With GGA-PBEsol, we obtain for orthorhombic In2Ga2AlSb5 [C2221, orthorhombic] ((001)-plane biaxial strain: -0.5%) (remark: doubtful: the gap is so narrow that the bands may be crossed or inverted) a calculated band gap of 0.08 eV.

With HSE, we obtain for tetragonal AgCu2SbTe4 [I-42m, tetragonal] a volume of 29.8 Å³ per atom.

With r²SCAN, we obtain for orthorhombic Mn3Al3SiGe2 [Amm2, orthorhombic] an electron effective mass of 1.02 electron masses.

With GGA-PBEsol, we obtain for rhombohedral ScCoF6 [R-3, rhombohedral] (with the lattice vectors of TlCoF6) a magnetic moment of 0.50 μB per atom.

With GGA-PBEsol, we obtain for tetragonal Mn5Fe2Ni7 [P4/mmm, tetragonal] (under biaxial strain of +3.6% in the (001) plane, other dimensions fixed) a mean distance to the nearest neighbour of 2.525 Å, a shortest distance from Fe to its first shell of neighbours of 2.442 Å and a longest distance from Fe to its first shell of neighbours of 3.029 Å.

With HSEsol, we obtain for trigonal Cd2MgSe2Te [P3m1, trigonal] a calculated band gap of 1.49 eV.

With r²SCAN, we obtain for Re2AlGaSi2 [P21/m] a volume of 13.6 Å³ per atom.

With GGA-PBEsol, we obtain for monoclinic Co4Cu5Ni [P2/m, monoclinic] a calculated band gap of 0.00 eV.

Calculations on tetragonal Au6Si [P4/mmm, tetragonal] with HSE yield a calculated band gap of 0.00 eV.

With GGA-PBEsol, we obtain for orthorhombic Cd2Hg3S4Se [Imm2, orthorhombic] (with the lattice vectors of Mg2Hg3S4Se) a calculated band gap of 0.00 eV.

With PET-OMat-S (machine-learned potential), we obtain for trigonal Mg4BC [P-3m1, trigonal] (P-3m1-ordered, unlike-pair fraction 100%) a volume of 14.9 Å³ per atom.

With rVV10, we obtain for C9H9NO2 [P-1] (+2.4% biaxial strain in the (001) plane, other dimensions held) an electron effective mass of 1.52 electron masses.

With SCAN, we obtain for a nanosheet of GeBiSbTe4 (biaxially strained in plane by +1.2%) (remark: doubtful) an ionization energy of 5.37 eV.

With MS-B86bl, we obtain for rhombohedral W7Rh6 [R-3m, rhombohedral] (remark: doubtful: it includes the strain energy of another functional's geometry) a formation energy of 0.02 eV per atom.

With WC, we obtain for Pb2Hf2ZrO8 [C2/m] (at 5 GPa) (remark: doubtful) an electron effective mass of 1.11 electron masses.

Calculations on orthorhombic RuFeNi4 [Pmmm, orthorhombic] with GGA-PBEsol yield a magnetic moment of 0.68 μB per atom.

With rVV10, we obtain for monoclinic C20H8O2 [P21/c, monoclinic] a formation energy of -0.06 eV per atom.

Calculations on monoclinic Cu2MnF6 [C2/m, monoclinic] with GGA-PBEsol yield a lowest optical phonon at the zone centre (negative if imaginary) of 88.26 cm⁻¹.

With WC, we obtain for orthorhombic Ru4Al5Ge [Cmmm, orthorhombic] a density of states within about 0.2 eV of the Fermi level of 0.219 states/eV per atom.

Calculations on monoclinic Hf2NbVO8F2 [Cm, monoclinic] with AM05 (remark: doubtful: it includes the strain energy of another functional's geometry) yield a formation energy of -3.09 eV per atom.

Calculations on tetragonal Cs2NiF4 [I4/mmm, tetragonal] with r²SCAN+rVV10 yield a magnetic moment of 0.00 μB per atom.

Calculations on HfPdAuAl [F-43m] with HISS yield a lowest optical phonon at the zone centre (negative if imaginary) of 73.47 cm⁻¹.

Calculations on rhombohedral In7As4Sb3 [R3, rhombohedral] with r²SCAN yield a bulk modulus of 50 GPa.

With LDA, we obtain for monoclinic Cd3AlGa2Bi3Te3 [Cm, monoclinic] (Cm-ordered, unlike-pair fraction 56%) (remark: doubtful: it includes the strain energy of another functional's geometry) a formation energy of -0.16 eV per atom.

Calculations on cubic WNi7 [Fm-3m, cubic] (+1.6% strain applied along the [111] axis) with HSE (remark: doubtful) yield a magnetic moment of 0.15 μB per atom.

With GGA-PBEsol, we obtain for monoclinic Ca2Sc3S6 [C2/m, monoclinic] a lowest optical phonon at the zone centre (negative if imaginary) of 151.2 cm⁻¹.

In experiments on MgZnO2 (alloy, P63mc), the band gap is 4.5 eV (film). With r²SCAN, we obtain for monoclinic MgZnO2 [Cm, monoclinic] ((001)-plane biaxial strain: -0.8%) a calculated smallest direct gap of 2.378 eV.

Calculations on tetragonal Ta2MoPd9 [P4/mmm, tetragonal] ((001)-plane biaxial strain: +2.4%) with MVS yield a magnetic moment of 0.35 μB per atom.

With r²SCAN, we obtain for monoclinic LiLa2TaO6 [P21/c, monoclinic] (at a pressure of 12 GPa) a volume of 11.7 Å³ per atom.

With optB88-vdW, we obtain for cubic Zn3PbTe4 [Pm-3m, cubic] a calculated band gap of 0.00 eV.

With optPBE-vdW, we obtain for rhombohedral Nb2Cr3Fe [R-3m, rhombohedral] (remark: doubtful: it includes the strain energy of another functional's geometry) a formation energy of -0.03 eV per atom.

With HSE, we obtain for tetragonal Cr2CoGe [P4/mmm, tetragonal] a lowest optical phonon at the zone centre (negative if imaginary) of 80.48 cm⁻¹.